Simulation summary

Crystal & Space group & experimental value & Theory & Remark & Result \\
\hline
lithium dysprosium double tungstate & No. 13 & - & r²SCAN & has imaginary modes & electronic contribution to the dielectric constant 4.06; refractive index 2.02; optical anisotropy Δn 0.069; below-gap reflectance 0.113; electronic polarizability α_e 17.5 Å³ per formula unit; ω_LO,max 934 cm^-1 \\
SrB2O4 & Pbcn & refractive index 1.65 (powder, at 589 nm, middle principal value, grain immersion) & HSE06 & - & electronic contribution to the dielectric constant 2.57; refractive index 1.60; optical anisotropy Δn 0.135; below-gap reflectance 0.054; electronic polarizability α_e 7.05 Å³ per formula unit \\